Simulation summary

## Mg3Rh2Ni (space group Cmmm, no. 65)
OFR2 results
remark: doubtful: it includes the strain energy of another functional's geometry
formation energy per atom: -0.32 eV atom⁻¹

## MgLa2GeO6 (space group R-3, no. 148)
DD-r²SCANH results
computed bandgap energy: 6.94 eV

## ZrTiPt2Si2 (space group P-4m2), -2.4% biaxial strain in the (100) plane
r²SCAN results
remark: doubtful
ε(0): 20.2

## Y2Fe2CSi2 (space group C2/m), at 3 GPa
GGA-PBEsol results
cell volume per atom: 14.6 A^3/atom

## IrCuAl4 (space group I422, no. 97)
HSE results
remark: doubtful: it includes the strain energy of another functional's geometry
formation energy per atom: -0.48 eV atom⁻¹

## WMoSi2C4 (space group P3m1, no. 156)
OFR2 results
cell volume per atom: 11.5 A^3/atom

## Ta2Co (space group I4/mcm)
r²SCAN results
volumetric mass density: 15.23 g cm⁻³
mean nearest-neighbour distance: 2.559 Å
cell length a: 6.080 Å
c-axis lattice parameter: 4.965 Å
mean distance d_avg of the 15 nearest atoms from the Ta site: 2.970 Å
measured: a = 6.116, c = 4.969 Å (diffraction)

## ScAgGa (space group Imm2, no. 44)
SOGGA results
near-Fermi-level density of states (DOS, window half-width ≈ 0.4 eV): 0.588 states/eV per atom

## Zn2STe (space group P3m1)
PBEsol on HSE06 bands+SOC results
directionally averaged electron mobility at 300 K: 408.6 cm²/(V s)
μ_e,ab (300 K): 378.9 cm²/(V s)
electron mobility along the c axis at 300 K: 468.1 cm²/(V s)
longitudinal electron mobility (parallel to stress, 300 K): 468.1 cm²/(V s)
μ_n (⊥ stress, avg., 300 K): 378.9 cm²/(V s)
Tr(μ_h)/3 at T = 300 K: 133.9 cm²/(V s)

## HgAl2 (space group Fm-3m, no. 225)
LDA results
computed bandgap energy: 0.00 eV

## Ca3RhC4 (space group C2/m, no. 12)
GGA-PBEsol results
bulk modulus: 73 GPa

## NiCu2Pt (space group P4/mmm, no. 123)
TPSS results
near-Fermi-level density of states (DOS, window half-width ≈ 0.2 eV): 1.208 states/eV per atom
Fermi-surface average of v_F: 2.787 10⁵ m/s

## Sr3S2Te (space group P-3m1, no. 164)
PET-OMAD-S+D3(BJ) (machine-learned potential) results
cell volume per atom: 28.2 A^3/atom

## BaAgI2Br (space group C2, no. 5)
HSE results
cell volume per atom: 40.0 A^3/atom

## GaAlO3 (space group R3c, no. 161)
GGA-PBEsol results
cell volume per atom: 9.1 A^3/atom

## NaSr2InI2Br4 (space group P1, no. 1)
MACE-MPA-0 (machine-learned potential) results
bulk modulus: 16 GPa

## VWS2Te2 (space group P-6m2, no. 187)
LDA results
near-Fermi-level density of states (DOS, window half-width ≈ 0.2 eV): 0.830 states/eV per atom
spin polarisation of the electronic states near the Fermi level: -18.78 %
highest spin magnetic moment among all atomic sites: 0.357 μB

## GaAl2B2As5 (space group Imm2, no. 44)
GGA-PBEsol results
formation energy per atom: -0.08 eV atom⁻¹

## MgSc3O (space group Pm-3m, no. 221)
LDA results
formation energy per atom: -1.44 eV atom⁻¹

## RbAgH3 (space group I4/mmm)
HSE results
computed bandgap energy: 2.31 eV

## CaScGe2 (space group Amm2, no. 38)
GGA-PBEsol results
remark: without LO-TO splitting
highest phonon wavenumber at q = 0 (without LO–TO splitting): 253 1/cm

## NaLa2TaO6 (space group P21/c), -0.8% biaxial strain in the (010) plane
r²SCAN+SOC results
cell volume per atom: 13.8 A^3/atom

## Ba5P4 (space group Cmce, no. 64), +1.5% biaxial strain in the (001) plane
HSE results
computed smallest valence-to-conduction band gap at the same k-point: 1.789 eV

## lithium thiophosphate (space group I-42m, no. 121)
GW (G0W0@PBEsol) results
computed bandgap energy: 4.66 eV